DFT results

Crystal & Space group & System & Functional & Remark & Result & experimental value \\
\hline
fcc Ir & Fm-3m & +1.6% uniaxial strain along [110] & r²SCAN+rVV10 & - & average volume per atom 14.3 Å³ per atom & unstrained Ir (Fm-3m): volume = 14.15 Å³/atom (diffraction) \\
ordered Cs0.5K0.5H & R3m & - & DFT (PBEsol) & without LO-TO splitting & top zone-centre optical mode 743 cm-1 & - \\
AlVO4 & F-43m & - & RPA@r²SCAN & - & heat of formation -2.68 eV per atom & - \\
Ba2SiSe5 & Cm & - & r2SCAN meta-GGA & without LO-TO splitting & top zone-centre optical mode 460 cm-1 & - \\
ZnGe3O4 & Pmm2 & - & HSE06 hybrid DFT & doubtful: it includes the strain energy of another functional's geometry & heat of formation -1.02 eV per atom & - \\
Hf2TaWC4 & Cmmm & - & PET-OMat-S (machine-learned potential) & - & average volume per atom 11.6 Å³ per atom & - \\
SrRhGa3 & I4mm & - & HSE06 hybrid DFT & - & lowest optical-branch frequency at the BZ center (negative for an imaginary mode) 83.37 cm-1 & - \\
SrCa3Rh4Sn4 & I4mm & - & HISS & - & theoretical band-gap energy 0.00 eV & - \\
Zr2AlB6 & R-3m & - & PET-OMAD-S (machine-learned potential) & - & bulk modulus 210 GPa & - \\
Ga2AsN & Cm & - & r2SCAN meta-GGA & - & calculated density 5.850 g/cm3; average distance from each atom to its closest neighbor 2.088 Å; a-axis lattice constant 6.226 Å; b-axis length 10.69 Å; c-axis length 5.844 Å; cell angle beta (conventional cell) 90.03 ° & - \\
BaMgF2 & R-3m & - & SOGGA & - & elastic modulus C33 68.56 GPa; elastic modulus C44 21.64 GPa; ν_VRH 0.327; vL (polycrystal) 4.352 km/s; polycrystalline transverse sound velocity 2.206 km/s; θD from the mean sound velocity 259.3 K & - \\
HgNi & Pm-3m & -2.25% biaxial strain in the (001) plane & HSE06 hybrid DFT & - & lowest optical-branch frequency at the BZ center (negative for an imaginary mode) 173.2 cm-1 & - \\
SbTeS2 & P1 & - & rVV10 & - & calculated density 4.589 g/cm3; average distance from each atom to its closest neighbor 2.518 Å; a-axis lattice constant 4.192 Å; b-axis length 6.462 Å; c-axis length 8.710 Å; mean Sb-site bond distance (CN = 3) 2.616 Å & - \\
Y3Au2Si & P4/mmm & - & HSE03 & - & DOS near EF (about ±0.2 eV) 0.524 states/eV per atom & - \\
Mg2AuCu & Fm-3m & - & DFT-LDA & - & heat of formation -0.37 eV per atom & - \\
LiYPtSn & F-43m & - & PET-OMAD-S (machine-learned potential) & - & lowest optical-branch frequency at the BZ center (negative for an imaginary mode) 111.9 cm-1; mean phonon thermal conductivity κph at a temperature of 300 K 2.185 W m⁻¹ K⁻¹; isotopically pure lattice thermal conductivity κ_pure at room temperature, averaged over x, y and z 2.210 W m⁻¹ K⁻¹ & - \\
downeyite (SeO2) & - & biaxial ε∥ = -2%, (001) plane & r²SCAN+D3(BJ) & - & lowest optical-branch frequency at the BZ center (negative for an imaginary mode) 47.21 cm-1 & - \\
NbS2Br2 & P-1 & - & r²SCAN+D3(BJ) & - & lowest optical-branch frequency at the BZ center (negative for an imaginary mode) 71.45 cm-1 & - \\
Mo2Ge3 & I4/mmm & - & PET-OMat-S (machine-learned potential) & - & elastic modulus C44 17.45 GPa; ν_VRH 0.368; vL (polycrystal) 5.026 km/s; polycrystalline transverse sound velocity 2.296 km/s; θD from the mean sound velocity 309.7 K & - \\
VAu & P21/m & - & r2SCAN meta-GGA & - & heat of formation -0.02 eV per atom & - \\
YInSe2 & R-3m & - & r2SCAN meta-GGA & - & mh* (harmonic average over directions) 0.232 m₀ & - \\
FeB-type LaSi & Pnma & - & DFT (PBEsol) & - & θD from the mean sound velocity 312.4 K & Debye temperature = 317 K (ceramic, calorimetric, heat capacity) \\
Hg3Zn3Se2S2Te2 & Cm & - & Stillinger-Weber (force field) & - & average volume per atom 26.2 Å³ per atom & - \\
SnZnSe2 & R3m & - & vdW-DF2 & - & average volume per atom 32.0 Å³ per atom & - \\
BaCa3CdTe5 & Cm & - & DFT (PBEsol) & - & mean Cd-site bond distance (CN = 6) 3.088 Å & - \\
Zr8Pt2AgAu & I4/mmm & biaxial ε∥ = -0.8%, (100) plane & DFT (PBEsol) & without LO-TO splitting & top zone-centre optical mode 233 cm-1 & - \\
LiBa4CuC2O10 & I-42m & +1.5% [100] uniaxial strain, lateral dimensions fixed & HSE06 hybrid DFT & - & theoretical band-gap energy 2.75 eV & - \\
Ag2HgSnS2Se2 & Fmm2 & +2.4% biaxial strain in the (001) plane & PET-OMAD-S (machine-learned potential) & - & lowest optical-branch frequency at the BZ center (negative for an imaginary mode) 24.39 cm-1 & - \\
ZnRh2In & Fm-3m & in the unit cell of LiRh2In & HISS & - & lowest optical-branch frequency at the BZ center (negative for an imaginary mode) 189.7 cm-1 & - \\
Ru3Pt2Ni & P4/mmm & +1.5% biaxial strain in the (100) plane & HSE06 hybrid DFT & - & theoretical band-gap energy 0.00 eV & - \\
ordered Mg0.2Cd0.8Se & I-4 & - & B3LYP & - & theoretical direct band gap 2.141 eV & - \\
AlScGe2O7 & C2 & - & MACE-MPA-0+D3(BJ) (machine-learned potential) & - & lowest optical-branch frequency at the BZ center (negative for an imaginary mode) 43.68 cm-1 & - \\